DFT results

At the r2SCAN+rVV10 level, trigonal Li2Mg4Hf9N14 (P-3m1) shows a volume of 11.0 Å³ per atom.
When TlSb (Pm-3m) is measured, the volume is 28.76 Å³/atom (diffraction). At the PBEsol level, cubic thallium antimonide (Fm-3m) shows a volume of 29.0 Å³ per atom.
At the r²SCAN level, hexagonal Na3Hg3Pb2Sb (P6_3/mcm) shows a volume of 26.6 Å³ per atom.
At the r²SCAN level, trigonal Mg4Cd2In2Te (P-3m1) shows a volume of 24.9 Å³ per atom.
According to r²SCAN, AcAlS3 (P63/mmc) has a volume of 20.9 Å³ per atom.
At the r2SCANh level, CuCrF6 (R-3) shows a volume of 11.0 Å³ per atom.
At the r2SCAN+rVV10 level, rhombohedral TlNdTe2 (R-3m) shows a volume of 36.1 Å³ per atom.
At the r²SCAN level, NaCrSnS4 (Pm) shows a volume of 22.1 Å³ per atom.
As measured, LiAlSi (F-43m) has a volume of 17.38 Å³/atom (diffraction). At the PBE level, LiAlSi (P4/nmm) shows a volume of 17.8 Å³ per atom.
According to r²SCAN, monoclinic Si3P2 (P2_1/m) has a volume of 21.2 Å³ per atom.
Experiment gives ThN (Fm-3m) a volume of 17.07 Å³/atom (diffraction). According to r2SCAN+rVV10, rocksalt thorium mononitride has a volume of 17.1 Å³ per atom.
According to r2SCAN+rVV10, triclinic Cs2Ge2Br3Cl3 (P1) has a volume of 33.8 Å³ per atom.
According to r²SCAN, tetragonal LiNi4O5 (I4/m) has a volume of 8.7 Å³ per atom.
According to r2SCAN+rVV10, monoclinic MoO3·H2O (P2_1) has a volume of 9.9 Å³ per atom.
At the r2SCANh level, orthorhombic LiAlSi2S6 (C222) shows a volume of 20.8 Å³ per atom.
At the r²SCAN level, orthorhombic Sr5Sn3TeBr14 (Imm2) shows a volume of 31.6 Å³ per atom.